{"formula": "MgCaF₄", "sg": "C2/c", "xc": "HSE06", "calculated least direct gap [eV]": 9.33}
{"formula": "ordered Mg₀.₇₅Hg₀.₂₅Te", "sg": "I4̄2m", "xc": "HSE06", "calculated least direct gap [eV]": 2.30}
{"formula": "Cs2GeTe3O12", "sg": "R-3m", "xc": "HSE06", "calculated least direct gap [eV]": 2.65}
{"formula": "Cr4SiS8", "sg": "F-43m", "xc": "HSE06", "calculated least direct gap [eV]": 1.83}
{"formula": "TiMgLa₂O₆", "sg": "P2₁/c", "xc": "HSE06", "calculated least direct gap [eV]": 5.01, "calculated band gap with spin-orbit coupling [eV]": 4.99, "density [g/cm³]": 6.10, "energy above competing phases [meV/atom]": -7}
{"formula": "Sc2TeS2", "sg": "Fddd", "xc": "HSE06", "calculated least direct gap [eV]": 0.68, "calculated band gap with spin-orbit coupling [eV]": 0.62}
{"formula": "CrInO₃", "sg": "R3̄", "xc": "HSE06", "calculated least direct gap [eV]": 3.89}
{"formula": "ZnBeSi₂As₄", "sg": "I4̄", "xc": "HSE06", "calculated least direct gap [eV]": 1.77, "calculated band gap with spin-orbit coupling [eV]": 1.66, "density [g/cm³]": 4.42, "energy above competing phases [meV/atom]": 13}
{"formula": "CaSb2F12", "sg": "P-1", "xc": "HSE06+D3", "calculated least direct gap [eV]": 7.63, "calculated band gap with spin-orbit coupling [eV]": 7.63, "density [g/cm³]": 3.77, "energy above competing phases [meV/atom]": -84}
{"formula": "Ba2Y2O5", "sg": "C2/m", "xc": "r2SCANh", "calculated least direct gap [eV]": 4.30, "density [g/cm³]": 5.68, "energy above competing phases [meV/atom]": 58}
{"formula": "TiSn2O4", "sg": "P42/mbc", "xc": "HSE06", "calculated least direct gap [eV]": 2.02, "calculated band gap with spin-orbit coupling [eV]": 1.98, "experimental value": "band gap = 1.5 eV (powder, surface photovoltage spectroscopy), optical gap = 1.5 eV (roughly, the onset of the photovoltage, at an unstated temperature, by surface photovoltage spectroscopy, on a powder)"}
{"formula": "PdK₂C₂", "sg": "P3̄m1", "xc": "r2SCAN", "calculated least direct gap [eV]": 1.60, "experimental value": "smallest direct gap = 2.55 eV (powder, diffuse reflectance)"}